Calculated properties

Cs3NaNb4O12 (Im-3m, no. 229)
functional: PBEsol
energy of formation: -2.44 eV per atom

Ca2O6WZn (R3, no. 146)
functional: MACE-MPA-0 (machine-learned potential)
bulk modulus: 107 GPa

BaLaPt (P4/nmm, no. 129)
functional: LDA
remark: doubtful
density of states within about 0.2 eV of the Fermi level: 0.995 states/eV per atom

C14H18Br2At2N2 (P-1, no. 2), under 4.5 GPa pressure
functional: PBEsol
mean electron mass: 3.27 electron masses

AsGaPt5 (P4/mmm, no. 123)
functional: r²SCAN+rVV10
density of states within about 0.2 eV of the Fermi level: 0.154 states/eV per atom

Sr2ScAuO6 (Fm-3m), at 6 GPa
functional: SCAN
remark: doubtful
mean electron mass: 0.51 electron masses

Pd8AgAu (P2/m)
functional: r²SCAN
bulk modulus: 172 GPa

AgZnTe2 (Fdd2)
functional: HSE06
theoretical band gap: 0.00 eV

Au5Cd (P-62m, no. 189)
functional: PBEsol
energy of formation: -0.10 eV per atom

C20H14S2 (P2_1/c, no. 14), under 4 GPa pressure
functional: HSE06+D3
theoretical smallest direct gap: 1.420 eV

Zr3Pt2NiSi3 (P3m1), on the lattice of Ti3Pt2NiSi3
functional: r²SCAN
mean distance to the nearest neighbour: 2.454 Å
mean distance from the Zr site to its first shell of neighbours: 2.611 Å

TiV3C2N2 (P-6m2)
functional: PET-OMat-S (machine-learned potential)
remark: without LO-TO splitting
top optical phonon: 703 cm⁻¹

CsCu2P (I41/amd)
functional: HSE06
theoretical band gap: 1.71 eV

AuGa3Ge2Sc3 (P-62m, no. 189)
functional: HSE06
energy of formation: -0.65 eV per atom

AuSbTe (C2/c, no. 15)
functional: PBEsol
remark: doubtful: it relaxed to a cell whose proportions differ from the given one's by over 8%
energy of formation: -0.12 eV per atom

Co2Se3 (R-3, no. 148)
functional: r²SCAN
remark: doubtful: it includes the strain energy of another functional's geometry
energy of formation: -0.31 eV per atom

NiRhRu4 (P3m1, no. 156), under 5 GPa pressure
functional: PBEsol
density of states within about 0.2 eV of the Fermi level: 0.998 states/eV per atom

Li6Mg2Sr (Immm, no. 71)
functional: r²SCAN
volume: 26.0 Å³ per atom

BiSbSc2 (R-3m, no. 166)
functional: LDA
density of states within about 0.2 eV of the Fermi level: 0.203 states/eV per atom
mean Fermi velocity: 6.231 10⁵ m/s

TiSe3 (Cmcm), +2.4% biaxial strain in the (010) plane
functional: rev-vdW-DF2
theoretical band gap: 0.00 eV

Pb6SnO8 (Fm-3m)
functional: N12
bulk modulus: 89 GPa

Mo2Ti (Fd-3m, no. 227)
functional: MACE-MPA-0 (machine-learned potential)
longitudinal speed of sound in a polycrystal: 6.176 km/s
transverse speed of sound in a polycrystal: 3.012 km/s
elastic Debye temperature: 394.2 K

AuZnAs (P63mc)
functional: PBEsol
lowest optical phonon at the zone centre (negative if imaginary): 29.62 cm⁻¹

PSc (P6_3/mmc, no. 194), initialized in the NiAs-type phase
functional: SOGGA
energy of formation: -1.39 eV per atom
measured: PSc (Fm-3m): formation enthalpy = -343 kJ/mol (298 K, Knudsen effusion at 1767-2209 K)

GaLiSTe (Cc, no. 9)
functional: PET-MAD-S 1.6 (machine-learned potential)
energy of formation: -0.96 eV per atom

CdMg7S6Se2 (P3m1, no. 156), +3% biaxial strain parallel to (0001), zero out-of-plane strain
functional: HSE06
mean electron mass: 0.27 electron masses

MoN2Ti (P4/mmm, no. 123)
functional: optB88-vdW
density of states within about 0.2 eV of the Fermi level: 0.617 states/eV per atom
mean Fermi velocity: 5.087 10⁵ m/s

CH8N4O4S (P-1), at 1 GPa
functional: HSE06+D3(BJ)
remark: doubtful
hole mass (harmonic mean over directions): 4.669 m_e

Al3MoTi4 (P4/mmm, no. 123)
functional: PET-OMat-S (machine-learned potential)
shear modulus (Hill average): 35.94 GPa
Young's modulus (Hill average): 97.95 GPa
elastic constant C11: 142.3 GPa
elastic constant C12: 123.0 GPa
elastic constant C13: 105.9 GPa
elastic constant C33: 127.0 GPa

WPd12 (Im-3)
functional: GFN1-xTB (tight binding)
shear modulus (Hill average): 41.32 GPa
Young's modulus (Hill average): 113.0 GPa
elastic constant C11: 196.4 GPa
elastic constant C12: 115.0 GPa
elastic constant C44: 41.73 GPa
Poisson's ratio (Hill average): 0.367

Na2Se5 (C2/m, no. 12)
functional: HSE06
density: 4.126 g/cm³
mean distance to the nearest neighbour: 2.593 Å
lattice constant a: 9.420 Å
lattice constant b: 7.961 Å
lattice constant c: 5.122 Å
β of the conventional cell: 112.5 °

Co4NiRuTa4 (P4/mmm, no. 123)
functional: LDA
remark: doubtful
net moment: 0.11 μB per atom